DFT results

| compound | space group | case | observed | theory | remark | result |
|---|---|---|---|---|---|---|
| cubic VZn$_{3}$ | Pm-3m, cubic | - | a = 3.848 Å (diffraction) | DFT-PBE | - | lattice parameter a 3.824 angstrom; crystallographic density D$_{x}$ 7.336 g/cc; ⟨d$_{NN}$⟩ 2.704 angstrom; distance from vanadium to the closest atom in its first coordination shell 2.704 angstrom; maximum first-shell bond length around vanadium 2.704 angstrom |
| Ag3Sb3Bi2 | Pm | at 1.5 GPa | - | DFT-PBEsol | - | crystallographic density D$_{x}$ 9.608 g/cc; ⟨d$_{NN}$⟩ 2.876 angstrom; average distance from the Sb site to its first coordination shell 3.336 angstrom |
| B20 CoSi | - | -4.5% uniaxial strain along [110] | - | DFT-PBEsol | - | V/N 10.3 Å^3/atom |
| rhombohedral Cs$_{6}$OCl$_{4}$ | R-3c, rhombohedral | +1% biaxial strain in the (0001) plane | unstrained Cs6OCl4 (R-3c): volume = 38.18 Å³/atom (diffraction) | MACE-MPA-0 (machine-learned potential) | - | V/N 41.4 Å^3/atom |
| monoclinic WReSnSe$_{6}$ | Cm, monoclinic | -2% biaxial strain in the (001) plane | - | PBE+D3(BJ) | - | maximum first-shell bond length around tungsten 2.629 angstrom; ε$_{⊥}$ (normal to the (001) plane) 0.960 % |
| ZrNiSi2 | Pmn21 | -0.5% biaxial strain in the (010) plane | - | DFT-PBE | - | V/N 14.4 Å^3/atom |
| BiPTa$_{2}$O$_{4}$S$_{4}$ | - | freestanding sheet | - | hybrid DFT (HSE06) | doubtful | electron affinity 3.65 eV |
| tetragonal LaCo$_{2}$As$_{2}$ | I4/mmm, tetragonal | -1.5% biaxial strain in the (001) plane | unstrained LaCo2As2 (I4/mmm): volume = 17.21 Å³/atom (298 K, diffraction) | DFT-PBEsol | - | V/N 16.6 Å^3/atom |
| GeSb$_{2}$SeTe$_{3}$ | - | freestanding sheet, +3% biaxial strain in its plane | - | DFT (r2SCAN) | doubtful | VBM depth below vacuum 5.37 eV |
| monoclinic Y$_{2}$Fe$_{17}$C$_{2}$ | C2/m, monoclinic | - | - | DFT-PBE | - | V/N 12.6 Å^3/atom |
| tetragonal Zn$_{2}$RuPt | P4/mmm, tetragonal | at 2 GPa | - | DFT-PBEsol | - | near-Fermi-level density of states (DOS, window half-width ≈ 0.2 eV) 0.845 states/eV per atom |
| rhombohedral Mg$_{2}$SiGeO$_{6}$ | R3, rhombohedral | - | - | DFT-PBE | - | V/N 9.6 Å^3/atom |
| anatase-type ZrO2 | I41/amd | -2% biaxial strain in the (110) plane | - | PET-MAD-S 1.6+D3(BJ) (machine-learned potential) | - | strain energy 5.470 meV atom⁻¹; mean in-plane stress (negative in compression) -3.030 GPa |
| cubic C | Fd-3m, cubic | +1% biaxial strain in the (001) plane | unstrained C (diamond, Fd-3m): highest zone-centre phonon = 1332 cm⁻¹ (single crystal, T2g, Raman) | DFT-PBE | without LO-TO splitting | maximum zone-center phonon frequency (no LO-TO splitting) 1275 1/cm |
| hexagonal Ti$_{12}$In$_{2}$TlSn | P-6m2, hexagonal | +2.25% uniaxial strain along [0001] | - | DFT-PBEsol | - | mean transverse normal strain -0.542 % |
| cubic BaSrTi$_{2}$O$_{6}$ | Fm-3m, cubic | -4.5% uniaxial strain along [111], other dimensions held | - | DFT-PBEsol | - | orientationally averaged effective hole mass (harmonic average) 1.112 m_e; strain energy 29.77 meV atom⁻¹; axial stress under uniaxial loading (tensile positive) -17.52 GPa |
| trigonal CdZnS$_{2}$ | P3m1, trigonal | - | - | PET-MAD-S 1.6 (machine-learned potential) | - | V/N 22.4 Å^3/atom |
| TiSi2TaC4 | P3m1 | - | - | DFT-PBE | - | lattice parameter a 3.231 angstrom; lattice parameter c 10.81 angstrom; crystallographic density D$_{x}$ 5.659 g/cc; ⟨d$_{NN}$⟩ 1.952 angstrom; distance from titanium to the closest atom in its first coordination shell 2.011 angstrom; maximum first-shell bond length around titanium 2.106 angstrom |
| trigonal TiSiC$_{2}$ | P3m1, trigonal | - | - | DFT-PBEsol | - | calculated minimum vertical band gap 0.811 eV |
| monoclinic In$_{2}$GaAlSb$_{4}$ | Pm, monoclinic | - | - | PET-OMAD-S (machine-learned potential) | - | lowest zone-center optical phonon frequency (negative if imaginary) 30.10 1/cm |
| tetragonal CdVO$_{3}$ | P4mm, tetragonal | - | - | DFT-PBEsol | - | near-Fermi-level density of states (DOS, window half-width ≈ 0.2 eV) 0.492 states/eV per atom; G$_{VRH}$ 17.49 GPa; E$_{Hill}$ 48.75 GPa; C$_{11}$ 167.1 GPa; C$_{12}$ 99.22 GPa; C$_{13}$ 61.57 GPa |
| orthorhombic Au$_{2}$Cu$_{2}$In$_{3}$Sn | Pmm2, orthorhombic | - | - | PET-OMat-S (machine-learned potential) | - | lowest zone-center optical phonon frequency (negative if imaginary) 30.65 1/cm |
| tetragonal Na$_{3}$NbO$_{8}$ | I-42m, tetragonal | - | - | DFT (r2SCAN) | - | electron effective mass m* 2.56 m_e |
| orthorhombic Fe$_{2}$Ru$_{3}$Ni$_{3}$ | Pmmm, orthorhombic | - | - | DFT-PBEsol | - | maximum first-shell bond length around nickel 2.581 angstrom |